{"compound": "CTiO4", "space_group": "F-43m", "method": "DFT-PBE", "atomic volume [Å³/atom]": 16.7}
{"compound": "rock-salt InN", "system": "started as rocksalt", "experimental value": "InN (P63mc): volume = 15.39 Å³/atom (diffraction)", "method": "DFT-PBE", "atomic volume [Å³/atom]": 13.0}
{"compound": "WMo3S8", "space_group": "Imm2", "system": "-0.75% uniaxial strain along [100]", "method": "PBE+D3(BJ)", "atomic volume [Å³/atom]": 17.2}
{"compound": "Ga3As2Sb", "space_group": "P3m1", "method": "DFT-PBEsol", "atomic volume [Å³/atom]": 24.6}